First-principles data

formula  space group  case  method  remark  result  experimental value
monoclinic Ag4Au4Ca2SrBa  C2/m  -  vdW-DF-cx  -  density of states within about 0.4 eV of the Fermi energy 0.351 states/eV per atom  -
cubic Ga4Mn  Im-3m  under biaxial strain of +2% in the (111) plane  DFT-r2SCAN  -  density of states within about 0.4 eV of the Fermi energy 0.256 states/eV per atom; highest Γ-point phonon frequency of the simulation cell 343.5 1/cm; max. atomic spin moment ms 2.121 Bohr magnetons; strain-induced change in total energy 8.575 meV atom⁻¹; mean in-plane normal stress in the tension-positive convention 3.810 GPa  Ga4Mn (Im-3m): ordered moment 0.8 μB (for Mn, at 1.5 K, by neutron powder diffraction, on a polycrystal)
Sc9Hf2Zr  Immm  -1.5% uniaxial strain along [010]  DFT-HSE06  -  density of states within about 0.4 eV of the Fermi energy 1.235 states/eV per atom; strain-induced change in total energy 0.712 meV atom⁻¹; uniaxial stress (tension positive) -0.621 GPa  -
tetragonal Pb5SnSiC  I-4  -  vdW-DF-cx  -  density of states within about 0.4 eV of the Fermi energy 0.290 states/eV per atom  -
monoclinic Ta2La5O12  C2/m  -  DFT-r2SCAN  doubtful: a missing or small moment may come from starting with too little spin, or none  density of states within about 0.4 eV of the Fermi energy 0.093 states/eV per atom  -
monoclinic Bi3Ga3Cd3SeS2  Cm  -  DFT-PBEsol  -  density of states within about 0.4 eV of the Fermi energy 0.063 states/eV per atom  -
orthorhombic PtPdFr2O4  Amm2  -  DFT-PBEsol  -  density of states within about 0.4 eV of the Fermi energy 0.733 states/eV per atom; highest Γ-point phonon frequency of the simulation cell 616.6 1/cm; ΔE_mix vs. Cmcm FrPtO2 and Cmcm FrPdO2 -3.017 meV atom⁻¹  -
orthorhombic Ag3Zr6TiHf2  Cmmm  under biaxial strain of -1.5% in the (001) plane  MS-PBEl  -  density of states within about 0.4 eV of the Fermi energy 0.851 states/eV per atom  -
hexagonal Nb5MoN6  P-6m2  -  DFT-r2SCAN  -  density of states within about 0.4 eV of the Fermi energy 0.261 states/eV per atom  -
orthorhombic AlCu  Pmma  same cell size and shape as AgAl  revTPSS  -  density of states within about 0.4 eV of the Fermi energy 0.294 states/eV per atom  -
rhombohedral Rh4PtIr3  R-3m  -  DFT-r2SCAN  -  density of states within about 0.4 eV of the Fermi energy 1.245 states/eV per atom; highest Γ-point phonon frequency of the simulation cell 240.2 1/cm; ΔE_mix vs. R-3m IrRh and R-3m PtRh 22.86 meV atom⁻¹  -
rhombohedral InRu2Fe  R-3m  -  DFT (LDA)  -  density of states within about 0.4 eV of the Fermi energy 1.053 states/eV per atom; max. atomic spin moment ms 2.781 Bohr magnetons  -
DyPtBi  F-43m  -  PBEsol+U+SOC  -  density of states within about 0.4 eV of the Fermi energy 0.104 states/eV per atom; max. atomic spin moment ms 4.890 Bohr magnetons; largest single-atom μ_orb (magnitude) 2.258 Bohr magnetons  -
orthorhombic Pt6Nb2TaMg3  Cmmm  -  MS-PBEl  -  density of states within about 0.4 eV of the Fermi energy 0.398 states/eV per atom; ΔE_mix vs. P4/mmm MgTaPt2 and P4/mmm MgNbPt2 -1.707 meV atom⁻¹  -
orthorhombic Al3Cu3IrNi2Hf3  Imm2  -  r2SCAN+rVV10  -  density of states within about 0.4 eV of the Fermi energy 0.446 states/eV per atom; ΔE_mix vs. F-43m HfIrCuAl and F-43m HfNiCuAl 6.201 meV atom⁻¹  -
monoclinic NbZrTa4C2N4  Cm  -  HISS  -  density of states within about 0.4 eV of the Fermi energy 0.228 states/eV per atom; ΔE_mix vs. Pm Ta2NbCN2 and Pm Ta2ZrCN2 5.164 meV atom⁻¹  -